First-principles data

HSE06 hybrid DFT run on Cd2Mg2S3Se (Cmmm, No. 65), Cd_Mg^×, 32-atom cell, chemical potentials of the pure elements (remark: doubtful: it includes the strain energy of another functional's geometry) finished: defect formation enthalpy ΔH_f = 1.75 eV
HSE06 hybrid DFT run on rock-salt SrS (Fm-3m), (110) surface, 10.6 Å film finished: surface energy γ = 0.88 J/m²
HSE06+D3(BJ) run on Ce2GeCl2 (P-3m1, No. 164) finished: highest spin magnetic moment among all atomic sites = 0.979 Bohr magnetons
r²SCAN+SOC run on monoclinic Cu2SiS3 (Cc, No. 9), B_Si, on 1 of 6 sublattice sites finished: computed width of the largest electronic gap close to E_F = 1.762 eV, computed ε(lowest unoccupied) − ε(highest occupied) = 0.000 eV [experiment: undoped Cu2SiS3 (Cc): band gap = 2.56 eV (powder)]
DFT (PBEsol) run on CrW8 (I4/mmm, No. 139) finished: average DOS within approximately ±0.2 eV of the Fermi level = 0.500 states/eV per atom, Voigt–Reuss–Hill shear modulus = 150.4 GPa, polycrystalline Young's modulus (Hill) = 389.5 GPa, elastic stiffness constant C11 = 537.8 GPa, elastic stiffness constant C12 = 204.9 GPa, elastic stiffness constant C13 = 206.4 GPa
r²SCAN+rVV10 run on CuMn2As2O8(001) surface (P-1, No. 2), 6.2 Å slab finished: highest spin magnetic moment among all atomic sites = 4.218 Bohr magnetons
HSE06 hybrid DFT run on V2OF4 (P-1, No. 2), v_F^× (3-fold site), 28-atom cell, chemical potentials of the pure elements finished: defect formation enthalpy ΔH_f = 5.82 eV
r2SCAN meta-GGA run on Os7Yb4Ge6 (Im-3m, No. 229), V_Ge^×, 34 atoms per supercell (remark: doubtful) finished: average DOS within approximately ±0.4 eV of the Fermi level = 1.882 states/eV per atom
BEEF-vdW run on CoRu3Y2Si4 (P-4m2, No. 115), Ir_Co, on 1 of 4 sublattice sites finished: average DOS within approximately ±0.4 eV of the Fermi level = 0.506 states/eV per atom
optPBE-vdW run on Zn3S2Te(10-10) surface (P63mc, No. 186), 6.8 Å slab finished: electron affinity χ = 4.24 eV
LAK run on Ti2Hf3Ge3 (P63/mcm, No. 193), Ge_i^×, 32-atom cell, chemical potentials of the pure elements (remark: doubtful: it includes the strain energy of another functional's geometry) finished: defect formation enthalpy ΔH_f = 1.28 eV
HSE06 hybrid DFT run on Bi2Sn2Cu3Au(11-20) surface (P3m1, No. 156), 8.6 Å slab finished: average DOS within approximately ±0.2 eV of the Fermi level = 0.369 states/eV per atom